Calculated properties

| compound | space group | system | measured | theory | remark | result |
|---|---|---|---|---|---|---|
| tetragonal Ga₄InP₂Sb₃ | I4̄m2 | - | - | HLE16 | - | calculated lowest direct bandgap 0.265 eV |
| orthorhombic MoW₂ | Cmmm | - | - | PBEsol | - | mean density of states in a window of roughly ±0.2 eV centred on E_F 0.497 states/eV per atom; isotropically averaged Drude plasma energy 7.443 eV; bulk resistivity × MFP, directional mean 7.711 10⁻¹⁶ Ω m² |
| cubic AgLiZn₂ | Fm3̄m | - | - | PBEsol | - | intrinsic resistivity at 300 K 6.8 μΩ·cm |
| TaW2MoP4 | Amm2 | - | - | HSE12s | - | mean density of states in a window of roughly ±0.2 eV centred on E_F 0.277 states/eV per atom |
| hexagonal CCsFO₃Pb | P6̄m2 | ε_biax = +1% in the (0001) plane | unstrained CCsFO3Pb (P-6m2): highest zone-centre phonon 1407 cm⁻¹ (vibrational spectroscopy) | r2SCAN | without LO-TO splitting | highest Γ-point phonon frequency 1419 cm⁻¹ |
| tetragonal HgNa₂S₄Si | I4̄2m | - | - | optPBE-vdW | - | lowest zone-centre optic mode frequency (negative when imaginary) 41.98 cm⁻¹ |
| MgSiO3 | C2/m | +1.6% biaxial strain in the (001) plane | unstrained MgSiO3 (Pbca): volume 10.42 Å³/atom (diffraction) | PBEsol | - | V/N 10.3 Å³/atom |
| orthorhombic Cl₂F₂PdRb₂ | Pmm2 | - | - | TM | doubtful | hole conductivity effective mass (directional harmonic mean) 2.107 m0 |
| orthorhombic Cd₂Te₃Zn | Cmc2₁ | - | - | vdW-DF2 | - | conduction-band effective mass 0.05 m0 |
| tetragonal Nb₄Ta₃ | I4/mmm | ε_biax = -1.6% in the (001) plane | - | MS-B86bl | - | V/N 17.6 Å³/atom |
| RhCu2Al | P4/mmm | - | - | PET-OMAD-S (machine-learned potential) | - | bulk modulus B 170 GPa |
| orthorhombic Au₂BrCs₃ | Immm | - | - | MACE-MPA-0+D3(BJ) (machine-learned potential) | - | lowest zone-centre optic mode frequency (negative when imaginary) 21.00 cm⁻¹ |
| monoclinic Be₂Hg₂S₃Se | Pm | - | - | PBEsol | - | hole conductivity effective mass (directional harmonic mean) 0.364 m0; modulus of rigidity (Hill average) 30.22 GPa; aggregate Young's modulus Y (VRH) 79.49 GPa; Γ-point frequency of the computational cell's topmost phonon branch 578.2 cm⁻¹; VRH Poisson's ratio 0.315; polycrystalline P-wave velocity 4.229 km/s |
| tetragonal F₄KSc | P4/mmm | - | - | SevenNet-0 (machine-learned potential) | - | lowest zone-centre optic mode frequency (negative when imaginary) 122.3 cm⁻¹ |
| rhombohedral Br₆KSr₂Tl | R3 | - | - | r2SCAN+rVV10 | - | conduction-band effective mass 0.89 m0 |
| monoclinic Mg₂O₄Zr | C2/m | - | - | LDA | - | calculated lowest direct bandgap 3.924 eV |